Compound; Space group; Case; Theory; Remark; Result; experiment
rhombohedral BaNi2Si(11-20); No. 166; 12.0 Å thick film; r²SCAN; -; "mean NN distance 2.511 Å; geometric slab thickness excluding atomic radii 11.37 Å; min. internuclear distance 2.284 Å"; -
tetragonal Ca6VO8; No. 139; neutral O vacancy (Vac_O) (5-fold site), simulation box of 30 atoms; OFR2; -; "spin polarization around the Fermi energy 96.61 %; total spin magnetic moment of the cell 4 μ_B; largest on-site spin moment 1.537 μ_B"; -
monoclinic ordered Sn0.375Ge0.4375Si0.1875; No. 6; -; r²SCAN; -; "unit-cell edge length a 7.308 Å; lattice parameter b 4.216 Å; cell parameter along the c axis 13.85 Å"; -
cubic TaNi4Cu; No. 216; neutral Cu vacancy (V_Cu), 24-atom cell, chemical potentials of the pure elements; rev-vdW-DF2; doubtful: it includes the strain energy of another functional's geometry; energy of formation 1.87 eV; -
orthorhombic Sc2SbBi; No. 57; -; PBEsol; -; bulk modulus B 68 GPa; -
tetragonal Nb7Au; No. 123; neutral Au vacancy (V_Au), Au-rich case, periodic cell with 32 atoms; PET-OMat-S (machine-learned potential); -; energy of formation 2.73 eV; -
CaAlSiO4F; C2/c; -; SevenNet-l3i5 (machine-learned potential); -; formation energy per atom -3.15 eV/atom; formation enthalpy = -2728 kJ/mol (298.15 K, thermodynamic retrieval using the calorimetric entropy)
Rh5CoAl4; P4/mmm; (110) surface, 4.2 Å film; vdW-DF; -; "N(E) within ~0.2 eV of E_F 0.800 states/eV per atom; spin polarization around the Fermi energy -33.16 %; largest on-site spin moment 1.953 μ_B"; -